Computed values

LDA run on sylvanite (AuAgTe4), Se_Te defect (4-fold site), 6.25% Se finished: theoretical gap between filled and empty levels = 0.000 eV
PBEsol run on PtPd9Zn2 [P4/mmm], neutral Pd vacancy (site 3 of 4), 48-atom cell, from the pure elements finished: formation energy = 1.33 eV
r2SCAN run on VMo [Pmmn], Ta substituting for V (next to 8 Mo and 6 V), 25% Ta finished: density of states within about 0.4 eV of the Fermi level = 0.802 states/eV per atom
PET-OMAD-S (machine-learned potential) run on hcp Ca finished: volume = 40.6 Å³/atom; vs lab value: Ca (Fm-3m): volume = 43.34 Å³/atom (diffraction)
r²SCAN+D3(BJ) run on WZnAl2 [I-4m2], (100) surface, 9.2 Å film finished: work function = 4.36 eV
r²SCAN+SOC run on Cu1 Gd2 O4 [I4/mmm] finished: net magnetic moment = 1.98 μB/atom
PBEsol run on Bi2 Rb1 [Fd-3m], V_Rb^{×} defect, 24-atom cell, Bi-rich (remark: doubtful: the k-mesh, or the interpolation on it, may be too coarse) finished: formation energy = 0.74 eV
HLE16 run on Ba2H3I [P-3m1], (11-20) surface, 11.1 Å film finished: electron affinity = 1.38 eV
HSE12s+SOC run on Al2 Ga1 P2 Sb1 [Cm], (010) slab, 10.0 Å film (remark: doubtful: it includes the strain energy of another functional's geometry) finished: surface energy = 0.75 J/m2
PBEsol run on ZrTi4Ir [C2/m], Hf substituting for Ti (13-fold site), 1 in 24 finished: substitution energy = 0.34 eV
PBE0-1/3 run on Bi1 F2 O2 Y1 [P-4m2], V_F^{×} defect, 24-atom cell finished: theoretical gap between filled and empty levels = 1.895 eV, net spin moment of the cell = 1 μB, largest spin moment on one atom = 0.148 μB
HSE12 run on La1 Li2 Na1 P2 [P-3m1], (11-20) slab, 6.4 Å film finished: ionization energy = 4.21 eV
OFR2 run on Hg1 Mg1 S3 Se1 Zn2 [Cm] finished: volume = 22.3 Å³/atom
SevenNet-0 (machine-learned potential) run on As5 Ga1 In5 P1 [Cm] finished: shear modulus (Hill average) = 19.89 GPa, Young's modulus (Hill average) = 52.19 GPa, highest zone-centre vibration of the computed cell = 299.1 cm⁻¹, energy of mixing from Ga6PAs5 and In6PAs5 in the Cm structure = 4.226 meV/atom, Poisson's ratio (Hill average) = 0.312, Vickers hardness (empirical estimate) = 3.003 GPa
PBEsol run on Ti5Co4Cu [P4/mmm] finished: density of states within about 0.2 eV of the Fermi level = 1.147 states/eV per atom, spin polarisation near the Fermi level = 13.48 %, shear modulus (Hill average) = 40.87 GPa, Young's modulus (Hill average) = 113.1 GPa, elastic constant C11 = 214.4 GPa, elastic constant C12 = 164.6 GPa
mBEEF run on Ti8CN3 [P-4m2], neutral Ti vacancy (site 3 of 4), 24-atom cell finished: density of states within about 0.4 eV of the Fermi level = 0.630 states/eV per atom
r2SCAN run on Fe2PtPdNi2 [P4/mmm], (110) surface, 7.4 Å film finished: density of states within about 0.2 eV of the Fermi level = 0.942 states/eV per atom, spin polarisation near the Fermi level = -60.63 %, largest spin moment on one atom = 3.351 μB
PBEsol run on Ga2 Pt1 Y2, (010) film, about 8 Å thick (on the ordered crystal's own axes) finished: lattice constant a = 10.38 Å, lattice constant b = 10.53 Å, mean distance to the nearest neighbour = 2.675 Å, height between the outermost atoms = 6.812 Å
HSE06 run on Ba1 Mo1 O4 [C2/c], As_Mo defect, 1 in 4 (remark: doubtful: it includes the strain energy of another functional's geometry) finished: substitution energy = 5.43 eV
MS-B86bl run on C1 S1 Sc2 [P63/mmc] finished: density of states within about 0.4 eV of the Fermi level = 0.056 states/eV per atom
PBEsol run on CdAl2Te4 [P-42m] finished: theoretical widest gap near the Fermi level = 1.450 eV, theoretical gap between filled and empty levels = 1.450 eV
HSE06 run on H2 O10 U3 [P-1] finished: theoretical widest gap near the Fermi level = 3.969 eV, theoretical gap between filled and empty levels = 3.969 eV
PBEsol run on Au1 Sc1 Si1 [P-6m2], O_i^{×} defect, 24-atom cell (remark: doubtful: the average over energy may be far from the value at the Fermi level itself, and can even change the other way) finished: density of states within about 0.4 eV of the Fermi level = 0.432 states/eV per atom
DD-r²SCANH run on hexagonal InGaO3, S_O defect (4-fold site), 1 in 18 finished: theoretical widest gap near the Fermi level = 3.746 eV, theoretical gap between filled and empty levels = 3.746 eV; vs lab value: undoped InGaO3 (β-Ga2O3 type, C2/m): band gap = 3.3 eV (approximate)
r2SCAN run on Ba1 N1 Pd1 [P42/mmc], C_N defect, 1 in 8 finished: lattice constant a = 3.915 Å, lattice constant c = 8.284 Å, mean distance from the doped site to its 2 nearest neighbours = 1.905 Å, change in volume per atom = 0.658 %
WC run on Ga1 Pt2 Y1, (10-10) film, about 11 Å thick (on the ordered crystal's own axes), with Au for the outermost Pt finished: work function = 3.43 eV
WC run on Al1 Au1 S2 [R-3m], (11-20) slab, 12.3 Å film finished: ionization energy = 5.93 eV
PBEsol run on Ga2 S1 Se1 Te1 [Cc] finished: shear modulus (Hill average) = 18.15 GPa, Young's modulus (Hill average) = 44.11 GPa, highest zone-centre vibration of the computed cell = 351.2 cm⁻¹, energy of mixing from Ga2Se2Te and Ga2S2Te in the I41md structure = -0.099 meV/atom, Poisson's ratio (Hill average) = 0.215, longitudinal speed of sound in a polycrystal = 3.254 km/s
HSE06 run on S5 Te1 Zn6 [R3] finished: theoretical widest gap near the Fermi level = 2.855 eV, theoretical gap between filled and empty levels = 2.855 eV
HSE06 run on Ca2 Cu4 La1 Si4 [Immm], V_Cu^{×} defect (3-fold site), 33-atom cell finished: density of states within about 0.4 eV of the Fermi level = 0.353 states/eV per atom
r2SCAN run on Hg2 Se1 Te5 Zn4 [P3m1], Sb_Zn defect (site 1 of 4), 1 in 12 finished: theoretical gap between filled and empty levels = 0.000 eV
HSE06+D3 run on Sc2TeSeCl2 [C2/c] finished: density = 3.739 g/cm³, mean distance to the nearest neighbour = 2.605 Å, lattice constant a = 7.618 Å, lattice constant b = 15.36 Å, lattice constant c = 6.748 Å, β of the conventional cell = 124.2 °